Ti2Cu3Al (Cmmm), (100) surface, 8.3 Å film
functional: LDA
net spin moment: 0.16 μ_B/atom

Hf2ZrSnS8 (Pm)
functional: PET-OMAD-S+D3(BJ) (machine-learned potential)
formation enthalpy: -1.40 eV/atom

trigonal dititanium nitride (Ti₂N) (P3̄1m, #162), (101̄1) face, t_film = 6.5 Å
functional: vdW-DF2
DOS within ~0.2 eV of E_F: 0.967 states/eV per atom

Cd4HgSeTe4 (Imm2), (100) surface, 9.1 Å film
functional: PBEsol
theoretical E_g: 1.22 eV

monoclinic In₃Al₂P₃Sb₂ (Cm, #8)
functional: DSH
theoretical maximum bandgap in the neighbourhood of the Fermi energy: 1.275 eV
theoretical ε(lowest unoccupied) − ε(highest occupied): 1.275 eV

HfTaSe2Te2 (Cm), sheet, 2 layers
functional: optB86b-vdW
remark: doubtful
workfunction: 4.61 eV

Zr2TiAl (Fm-3m), (110) surface, 7.2 Å film
functional: r2SCAN
workfunction: 3.99 eV

HfZr2TiSi8 (Amm2), W substituting for Zr, 1 in 8
functional: TM
DOS within ~0.4 eV of E_F: 0.327 states/eV per atom

tetragonal TiAu₂ (I4/mmm, #139), Cd_Au center, 1 out of 18
functional: N12
remark: doubtful: it includes the strain energy of another functional's geometry
substitution energy: 0.85 eV

LaSc3O6 (R3)
functional: PBEsol
ε_∞ (isotropic average): 4.918
directionally averaged long-wavelength refractive index: 2.218
optical birefringence (extraordinary minus ordinary): -0.082

clinopyroxene magnesium metagermanate (C2/c, #15), Pt_Mg center (site 1 of 2), 1 out of 8
functional: PBEsol
remark: doubtful
theoretical maximum bandgap in the neighbourhood of the Fermi energy: 1.021 eV
lab value: undoped MgGeO3 (Pbca): optical gap = 5.68 eV (polycrystal, 295 K, diffuse reflectance)

Sc4Ir7Ge6 (Im-3m), Ti substituting for Sc, 1 in 8
functional: HSE06
DOS within ~0.4 eV of E_F: 0.331 states/eV per atom